{"formula": "PtCoNiSi6", "sg": "I4mm", "case": "at 6 GPa", "xc": "DFT (PBEsol)", "a-axis length [Å]": 3.767, "c-axis lattice parameter [Å]": 16.81, "density [g cm⁻³]": 6.700, "⟨dNN⟩ [Å]": 2.306, "mean bond length between the Pt site and its 8 nearest neighbours [Å]": 2.456}
{"formula": "rhombohedral perovskite cesium germanium trichloride", "case": "+1.5% biaxial strain in the (0001) plane, other dimensions held", "xc": "DFT (PBE)", "theoretical smallest direct gap [eV]": 2.251}
{"formula": "alpha-gallium arsenate", "xc": "DFT (PBEsol)", "remark": "doubtful: it includes the strain energy of another functional's geometry", "enthalpy of formation [eV atom⁻¹]": -1.3, "experiment": "formation enthalpy -240.6 kcal/mol, or -1.739 eV/atom (298 K)"}
{"formula": "zincblende cadmium selenide", "xc": "r2SCAN meta-GGA", "bulk modulus K [GPa]": 52, "experiment": "CdSe (P63mc): bulk modulus 53 GPa"}
{"formula": "Fe2Pt3Co3", "sg": "P-4m2", "xc": "DFT (PBE)", "net magnetic moment μ [Bohr magnetons per atom]": 1.5}
{"formula": "Ta2NbC3", "sg": "P-3m1", "xc": "PET-OMat-S (machine-learned potential)", "cell volume per atom [A^3/atom]": 11}
{"formula": "ordered Zr0.75Ti0.25O2", "sg": "I-42m", "case": "+1.5% biaxial strain in the (001) plane", "xc": "r2SCAN meta-GGA", "theoretical smallest direct gap [eV]": 3.859}
{"formula": "cobalt trifluoride", "sg": "R-3c", "xc": "DFT (PBEsol)", "electronic DOS in a window of about ±0.4 eV centered on the Fermi energy [states/eV per atom]": 0.969, "spin polarisation of the electronic states near the Fermi level [%]": -58.99, "maximum local spin moment [Bohr magnetons]": 2.416, "experiment": "ordered moment 4.4 μB (for Co, 4.2 K)"}
{"formula": "Ga4Al2P5As", "sg": "Cm", "case": "+1% biaxial strain in the (001) plane", "xc": "RPBE", "electron effective mass [m₀]": 0.13}
{"formula": "h-boron nitride", "sg": "P6_3/mmc", "xc": "r2SCAN+rVV10", "a-axis length [Å]": 2.501, "c-axis lattice parameter [Å]": 6.532, "density [g cm⁻³]": 2.329, "⟨dNN⟩ [Å]": 1.444, "experiment": "a = 2.504, c = 6.666 Å (hexagonal (h-BN)), density 2.18 g/cm³ (hexagonal (h-BN))"}
{"formula": "Mg3La", "sg": "Fm-3m", "xc": "PET-MAD-S 1.6 (machine-learned potential)", "remark": "without LO-TO splitting", "highest phonon wavenumber at q = 0 (without LO–TO splitting) [1/cm]": 227}
{"formula": "CoCuAl3", "sg": "I4mm", "case": "-1% biaxial strain in the (001) plane", "xc": "CHGNet 0.3.0 (machine-learned potential)", "strain energy Es [meV atom⁻¹]": 0.782, "half-trace of the in-plane stress tensor (compression negative) [GPa]": -0.801}
{"formula": "aluminum nitride", "case": "-2.4% uniaxial strain along [11-20]", "xc": "PET-MAD-S 1.6 (machine-learned potential)", "cell volume per atom [A^3/atom]": 10, "experiment": "unstrained AlN (P63mc): volume 10.43 Å³/atom (diffraction)"}
{"formula": "ZrNbN2", "sg": "P4/mmm", "xc": "WC", "Fermi-level density of states [states/eV per atom]": 0.425, "mean Fermi velocity ⟨vF⟩ [10⁵ m/s]": 8.843, "E − E(P3m1) [meV atom⁻¹]": -447.7}
{"formula": "Cu6FeGeS8", "sg": "F-43m", "case": "at 20 GPa", "xc": "DFT (PBEsol)", "electronic DOS in a window of about ±0.4 eV centered on the Fermi energy [states/eV per atom]": 0.488, "spin polarisation of the electronic states near the Fermi level [%]": 1.56}
{"formula": "ordered In0.5Ga0.5Te0.5Se0.5", "sg": "Ima2", "case": "-1% uniaxial strain along [100]", "xc": "r2SCAN meta-GGA", "strain energy Es [meV atom⁻¹]": 0.575, "uniaxial tensile stress (negative in compression) [GPa]": -0.638}
{"formula": "MgCo3O4", "sg": "P3m1", "xc": "rigid-ion Morse (force field)", "remark": "not the ground state", "cell volume per atom [A^3/atom]": 12}
{"formula": "Ba3AsPO8", "sg": "R3m", "case": "+4.5% uniaxial strain along [0001], other dimensions held", "xc": "GLLB-SC", "remark": "doubtful", "hole conductivity effective mass (directional harmonic mean) [m₀]": 3.086}
{"formula": "AgCuCl2", "sg": "P4/mmm", "xc": "SevenNet-l3i5 (machine-learned potential)", "bulk modulus K [GPa]": 52}
{"formula": "Ta3CN2", "sg": "Pmm2", "case": "-2.4% uniaxial strain along [100]", "xc": "DFT (PBEsol)", "cell volume per atom [A^3/atom]": 11}
{"formula": "MgCuSe2", "sg": "P4mm", "xc": "DFT-LDA", "electronic DOS in a window of about ±0.4 eV centered on the Fermi energy [states/eV per atom]": 0.374}
{"formula": "ScAl2N3", "sg": "P3m1", "xc": "DFT (PBEsol)", "density [g cm⁻³]": 3.333, "⟨dNN⟩ [Å]": 1.925, "a-axis length [Å]": 3.193, "c-axis lattice parameter [Å]": 7.954, "mean bond length between the Sc site and its 4 nearest neighbours [Å]": 2.047}
{"formula": "lanthanum titanium trioxide", "sg": "P3m1", "xc": "RPBE", "net magnetic moment μ [Bohr magnetons per atom]": 0.2, "experiment": "LaTiO3 (phase not stated): saturation moment per atom 0.0014 μB (polycrystal, 4.2 K, weak ferromagnet, approximate value)"}
{"formula": "CsCl-type iron monoaluminide", "xc": "r2SCAN meta-GGA", "cell volume per atom [A^3/atom]": 12, "experiment": "volume 12.32 Å³/atom (diffraction)"}
{"formula": "beta-germanium nitride", "case": "-1% biaxial strain in the (0001) plane", "xc": "DFT (PBE)", "electron effective mass [m₀]": 0.24}
{"formula": "nickel selenide", "sg": "P4_2/mmc", "case": "-1.5% uniaxial strain along [001]", "xc": "DFT (PBEsol)", "cell volume per atom [A^3/atom]": 18, "experiment": "unstrained NiSe (P63/mmc): volume 15.55 Å³/atom (diffraction)"}
{"formula": "ordered In0.8Ga0.2As0.4Sb0.6", "sg": "R3m", "xc": "PET-OMAD-S (machine-learned potential)", "lowest zone-centre optic mode frequency (negative when imaginary) [1/cm]": 25.97}
{"formula": "ordered Ge0.125Si0.875C", "sg": "Pm", "xc": "TPSS", "remark": "doubtful", "electron effective mass [m₀]": 0.31}
{"formula": "Zr2TaMoC4", "sg": "C2/m", "case": "+3% biaxial strain in the (100) plane", "xc": "DFT (PBE)", "electronic DOS in a window of about ±0.2 eV centered on the Fermi energy [states/eV per atom]": 0.401, "strain energy Es [meV atom⁻¹]": 33.71, "half-trace of the in-plane stress tensor (compression negative) [GPa]": 14.62}
{"formula": "PbO", "case": "sheet, +1% biaxial strain in its plane", "xc": "DFT-LDA", "strain energy Es [meV atom⁻¹]": 1.439, "mean normal membrane stress (tension positive) [N/m]": 0.584}
{"formula": "Nb4C3Si MAX phase", "case": "-2% uniaxial strain along [0001]", "xc": "SevenNet-0 (machine-learned potential)", "strain energy Es [meV atom⁻¹]": 2.841, "uniaxial tensile stress (negative in compression) [GPa]": -3.643}
{"formula": "CrWN2", "sg": "P-6m2", "xc": "DFT-LDA", "remark": "doubtful: it includes the strain energy of another functional's geometry", "enthalpy of formation [eV atom⁻¹]": -0.7}